Calculated properties

When rock-salt VO [Fm-3m] is calculated with PBE, the volume is 9.3 A^3/atom. In experiments on VO (Fm-3m), the volume is 8.57 Å³/atom (diffraction).
When Ta3Al5 [Pmmm] (+2% isotropic strain within the (001) plane) is calculated with PET-OMat-S (machine-learned potential), the volume is 16.7 A^3/atom.
When Li2TaNbS6 [R3] (-2% biaxial strain in the (0001) plane) is calculated with PBE, the volume is 19.0 A^3/atom.
We ran CHGNet 0.3.0 (machine-learned potential) on W3MoO12 [Pmmm] and found that its volume is 14.4 A^3/atom.
We ran Tersoff (force field) on SiO2 [Cc] and found that its volume is 15.8 A^3/atom. In the lab, it shows a volume of 14.74 Å³/atom (diffraction).
When diamond (C) (at 6 gigapascals) is calculated with PET-MAD-S 1.6 (machine-learned potential), the volume is 5.5 A^3/atom. Experimentally, C (Fd-3m) at ambient pressure has a volume of 5.67 Å³/atom (diffraction).
We ran MACE-MPA-0 (machine-learned potential) on VZr4Ti3Si8 [Pm] and found that its volume is 16.1 A^3/atom.
When CaLi2Si2 [I4/mmm] (at 6 GPa) is calculated with PBEsol, the volume is 16.9 A^3/atom.
When SbB2N3 [Fmm2] is calculated with rev-vdW-DF2, the volume is 11.3 A^3/atom.
We ran PBEsol on Sn2GeSi3N8 [Pm] (+2.25% isotropic strain within the (001) plane) and found that its volume is 12.8 A^3/atom.
When KAlMo2O8 [P-3m1] (at 1.5 gigapascals) is calculated with PBEsol, the volume is 15.1 A^3/atom.
When CdMn2ZnSe4 [Pm] (-1.5% isotropic strain within the (100) plane) is calculated with PBE, the volume is 25.2 A^3/atom.
When Cs2AgAsI6 [Fm-3m] (at 2 GPa) is calculated with PET-OMAD-S (machine-learned potential), the volume is 35.9 A^3/atom.
We ran revPBE+D3(BJ) on CsCl-type LaAg [Pm-3m] and found that its volume is 26.4 A^3/atom. Measurements on it find a volume of 26.58 Å³/atom (diffraction).
When YSc2AlN4 [P4mm] is calculated with PBE, the volume is 11.9 A^3/atom.
We ran LDA on InGa2AlAs4 [Cm] and found that its volume is 23.8 A^3/atom.